NdAu2In4 (Pnma): calculated and measured properties

Volume
- calculated, r²SCAN: 23.06 Å³/atom
- measured: 22.45 Å³/atom (293 K, diffraction)